DFT results

MnWO4 in P2/c by PBEsol => bulk modulus 135 GPa [measured: bulk modulus 131 GPa (single crystal, high-pressure single-crystal diffraction of Macavei and Schulz)]
trippkeite (CuAs₂O₄) by RPBE (remark: it relaxed far from the starting structure) => formation energy -0.90 eV per atom
half-Heusler SnNiHf in No. 216 by r2SCAN0 => theoretical band gap 1.16 eV [measured: band gap 0.49 eV (roughly, above 200 K, from the activation of conduction, on a single crystal)]
Ba2YInTe5 in Cmc21 by PBE => lattice constant a 4.575 Å, lattice constant b 20.555 Å, lattice constant c 14.291 Å [measured: a = 4.514, b = 20.087, c = 14.093 Å (153 K, diffraction, on the paper's own axes)]